Calculated properties

the titanium gallium carbide Ti4Ga2C3 (R-3m) was studied in r2SCAN, where its volume equals 12.8 Å³ per atom.

Within r2SCAN+rVV10, LiAsN2 (I-42d) is found to have a volume of 10.8 Å³ per atom.

Pb2YSbO6 (P21/c) was studied in r2SCAN, where its volume equals 14.5 Å³ per atom. In the lab, Pb2YSbO6 (C2/c) shows a volume of 14.33 Å³/atom (300 K, diffraction).

Li4Zn3S5 (I-4m2) was studied in r2SCAN, where its volume equals 17.4 Å³ per atom.

RhSbTe (Pnma) was studied in r2SCAN, where its volume equals 24.1 Å³ per atom.

Within r2SCAN, the neptunium telluride Np4Te5 (I4/m) is found to have a volume of 35.0 Å³ per atom.

Within r2SCAN, CuScTiSe2S2 (P4122) is found to have a volume of 20.3 Å³ per atom.

Within r2SCAN, the Pa-Cu-Au compound Pa2CuAu3 (Imm2) is found to have a volume of 20.1 Å³ per atom.

the palladium hafnium oxide PdHf7O16 (P1) was studied in r2SCAN, where its volume equals 11.5 Å³ per atom.

Within r2SCAN+rVV10, 4H-GaAs (P63mc) is found to have a volume of 22.5 Å³ per atom. Measurements on GaAs (F-43m) find a volume of 22.59 Å³/atom (diffraction).

Within r2SCAN+rVV10, K2ZnZrSe4 (Cm) is found to have a volume of 26.1 Å³ per atom.

Li7MgCd4GaGe3O16 (P1) was studied in r2SCAN, where its volume equals 11.8 Å³ per atom.

Within r2SCAN, Ta2W2As (P4/nmm) is found to have a volume of 16.9 Å³ per atom.

Within r2SCAN+rVV10, PdSbS (Pca21) is found to have a volume of 20.1 Å³ per atom.

Within r2SCAN, the La-Cu-Al compound LaCu3Al2 (Cmmm) is found to have a volume of 16.9 Å³ per atom.

Sc5ZrGe3Se3 (Cm) was studied in HSE06, where its volume equals 20.7 Å³ per atom.